formula & space group & system & measured & theory & remark & result \\
\hline
F₃NaSn & R3̄ & - & - & DFT-r2SCAN & - & K_0 9 GPa \\
LaW2C2 & I4/mmm & - & - & DFT-r2SCAN & - & formation energy 0.17 eV per atom \\
Li3Ba2Pt12Ga2 & C2/m & no spin & - & DFT-r2SCAN & - & crystal density 13.93 g/cm^3; energy of cohesion 4.95 eV per atom; N(E_F) 0.511 per eV per atom \\
F₆Li₂Zr & Fddd & - & F6Li2Zr (P-31m): volume 11.12 Å³/atom (diffraction) & DFT-r2SCAN & - & volume 12.6 A^3/atom \\
HfFeNi2B2 & Cmmm & - & - & DFT-r2SCAN & - & formation energy -0.45 eV per atom \\
AsBa₂Cl & R3̄m & - & - & DFT-r2SCAN & - & formation energy -2.01 eV per atom \\
ordered MoTe₁.₅Se₀.₅ & R3m & compare: mixture & - & RPBE & - & V_RPBE 33.95 A^3/atom; RPBE formation energy -0.348 eV per atom \\
ScNi2Zn2Ge & P6/mmm & - & - & DFT-PBE & - & volume 14.8 A^3/atom \\
Tl2PbZrSe4 & C2/c & - & - & r2SCAN+rVV10 & - & magnetic moment 0.00 μ_B/atom \\
B₂LuMn₂ & I4/mmm & spin polarisation off & - & DFT-r2SCAN & - & formation energy -0.27 eV per atom \\
As₂CaLi₄ & P6₃/mmc & - & - & DFT-r2SCAN & - & crystal density 2.86 g/cm^3; E_compound − E_competing phases 46 meV atom⁻¹; energy of cohesion 2.97 eV per atom \\
Fe₉Si₄Ti₃ & I4/mmm & - & - & DFT-r2SCAN & - & volume 11.1 A^3/atom \\
Pb2ZnF6 & Aea2 & - & - & r2SCAN+rVV10 & - & volume 13.8 A^3/atom \\
AuGdLa & Pnma & - & - & DFT-r2SCAN & - & maximum local magnetic moment 7.19 μB; μ_0M_s 0.00 T; Fermi-level spin polarization magnitude 0.0 %; energy change from FM to the most stable non-FM ordering -33 meV per magnetic atom \\
Fe4Co2SiP & P-4m2 & - & - & r2SCAN+rVV10 & - & calculated bandgap energy 0.00 eV \\
Cs₂CuO₂ & Ibam & - & - & DFT-r2SCAN & the magnetic order is undecided & maximum local magnetic moment 0.58 μB; μ_0M_s 0.10 T; energy change from FM to the most stable non-FM ordering 0.0 meV per magnetic atom \\